First-principles data

ordered In<sub>0.5</sub>Ga<sub>0.5</sub>Sb in No. 8 was studied in PET-OMAD-S (machine-learned potential) (remark: without LO-TO splitting), where its ω<sub>max</sub>(Γ) equals 205 1/cm.
Within PET-MAD-S 1.6 (machine-learned potential), In<sub>6</sub>P<sub>5</sub>As in No. 21 (-2.4% biaxial strain parallel to (001)) (remark: without LO-TO splitting) is found to have an ω<sub>max</sub>(Γ) of 335 1/cm.
Bi<sub>2</sub>RuAlO<sub>6</sub> in No. 148 was studied in MACE-MPA-0 (machine-learned potential) (remark: without LO-TO splitting), where its ω<sub>max</sub>(Γ) equals 578 1/cm.
Within PET-OMat-S+D3(BJ) (machine-learned potential), HfPtSi in Pnma (+1.5% biaxial strain in the (001) plane, other dimensions held) (remark: without LO-TO splitting) is found to have an ω<sub>max</sub>(Γ) of 376 1/cm.
Within vdW-DF-cx, HfTa<sub>2</sub> in No. 227 (remark: without LO-TO splitting) is found to have an ω<sub>max</sub>(Γ) of 238 1/cm.
Ba<sub>2</sub>ZrSnO<sub>6</sub> in No. 225 was studied in r²SCAN (remark: without LO-TO splitting), where its ω<sub>max</sub>(Γ) equals 776 1/cm.
Within r²SCAN, anatase-type zirconia (+2% biaxial strain in (001), no Poisson relaxation) (remark: without LO-TO splitting) is found to have an ω<sub>max</sub>(Γ) of 562 1/cm. Experiment gives unstrained ZrO2 (monoclinic, P21/c) a highest zone-centre phonon of 753 cm⁻¹ (powder, Raman spectroscopy).
WNb2 in P-3m1 was studied in PBE (remark: without LO-TO splitting), where its ω<sub>max</sub>(Γ) equals 215 1/cm.
Within PBEsol, B1 hafnium nitride (remark: without LO-TO splitting) is found to have an ω<sub>max</sub>(Γ) of 511 1/cm.
Within PET-OMAD-S (machine-learned potential), LaIn<sub>3</sub> in No. 221 (remark: without LO-TO splitting) is found to have an ω<sub>max</sub>(Γ) of 138 1/cm.
LiCdF<sub>3</sub> in No. 221 was studied in PBE (remark: without LO-TO splitting), where its ω<sub>max</sub>(Γ) equals 445 1/cm.
Within r²SCAN, Sc<sub>2</sub>InN<sub>3</sub> in No. 164 (under uniaxial strain of -1% in the [0001] direction) (remark: without LO-TO splitting) is found to have an ω<sub>max</sub>(Γ) of 637 1/cm.